DFT results

With r²SCAN, we obtain for the (0 1 0) surface plane of HgCdMgTe3 in Imm2 (6.9 Å slab) a specific surface energy of 0.29 J m-2.
With PBE, we obtain for ordered Sn0.1875Ge0.125Si0.6875 in Cm a lattice parameter a of 6.997 Å, a b of 4.039 Å and a c lattice constant of 26.63 Å.
Calculations on PbLiOI in C2/m with PBE yield a min. internuclear distance of 1.846 Å.
Calculations on rutile IrO2 with PBEsol yield a density of states within about 0.4 eV of the Fermi energy of 0.464 states/eV per atom.
Calculations on nitrogen replacing oxygen (N_O) (site 4 of 5) in La2Si2O7 in P21/m (substituted fraction x = 1/28) with r2SCAN+D3(BJ) yield a calculated widest band gap in the vicinity of the Fermi level of 3.217 eV and a calculated energy gap between occupied and unoccupied states of 1.428 eV.
Calculations on the (1 0 0) surface plane of Cu2SrAs2 in I4/mmm (6.2 Å slab) with r²SCAN yield an E_vac − EF of 3.84 eV.
With HSE06, we obtain for the (11-20) surface plane of H2Cd2O2BrCl in P3m1 (3.7 Å slab) a calculated lowest direct band-gap energy E_dir of 4.811 eV.
With PBEsol, we obtain for the (100) surface of Si2CGe in Pmn21 (10.1 Å film) a calculated electronic band gap of 0.27 eV.
Calculations on TiS3 in P21/m with GFN1-xTB (tight binding) (remark: doubtful) yield an atomic volume of 16.2 A^3/atom. When it is measured, the volume is 18.12 Å³/atom (293 K, diffraction).
With SevenNet-0+D3(BJ) (machine-learned potential), we obtain for w-BN in P63mc an atomic volume of 5.9 A^3/atom. In the lab, BN (F-43m) shows a volume of 5.91 Å³/atom (diffraction).
With PBEsol, we obtain for Ge4SnSiN8 in I-4 (remark: doubtful: it includes the strain energy of another functional's geometry) a ΔEf of -0.25 eV atom⁻¹.
Calculations on the (11-20) surface plane of CuPt-ordered In0.5Al0.5P (8.1 Å slab) with optB88-vdW yield an E_vac − E_CBM of 4.20 eV.
With PBE, we obtain for the (1 1 0) surface plane of SnO2 in I-42d (8.3 Å slab) an ionization energy of 8.02 eV. As measured, SnO2 (P42/mnm) has an ionisation energy of 7.9 eV.
With r²SCAN, we obtain for PbSc3 in I4/mmm a calculated electronic band gap of 0.00 eV.
Calculations on Bi2Pt in I4/mmm with PBE yield a min. optical phonon freq. at Γ (imag. as negative) of 33.38 1/cm.
Calculations on an ultrathin sheet of Sn5CdO6 in Pmm2 (1L nanosheet) with r2SCAN+D3(BJ) (remark: doubtful) yield an ionization energy of 5.01 eV.
Calculations on the (0 1 0) surface plane of ordered K0.6Na0.4Cl in Immm (12.1 Å slab) with HSE06@PBE yield a calculated lowest direct band-gap energy E_dir of 6.249 eV.
Calculations on Bi substituting for Sn in HfSn3S8 in R-3m (1 in 6) with r²SCAN yield a lattice parameter a of 7.484 Å, a c lattice constant of 18.06 Å, an average bond length at the dopant site (6 nearest neighbors) of 2.720 Å and a ΔV_atom/V_atom of 2.166 %.
With PBE, we obtain for SnNiCuAg in F-43m a K0 of 116 GPa.
With HSEsol, we obtain for the (11-20) surface plane of SnSi5 in P3m1 (H-passivated thin film, t = 7.9 Å) a calculated electronic band gap of 1.74 eV.
With PBEsol, we obtain for the (11-20) surface plane of MoZrN2 in P-6m2 (5.9 Å slab) an E_vac − EF of 3.76 eV.
Calculations on hafnium replacing titanium (Hf_Ti) in MoTi in Pm-3m (substituted fraction x = 1/16) with optB88-vdW yield a density of states within about 0.4 eV of the Fermi energy of 1.481 states/eV per atom.
With PBEsol, we obtain for the (1 1 0) surface plane of CsCl-type FeV (8.0 Å slab) a density of states within about 0.2 eV of the Fermi energy of 1.063 states/eV per atom, a spin polarization around the Fermi energy of 26.92 % and a largest local magnetic moment (spin contribution) of 0.490 μB.
Calculations on a sheet of SnGeBi3SbSe8 with LDA (remark: doubtful) yield an E_vac − E_CBM of 5.62 eV.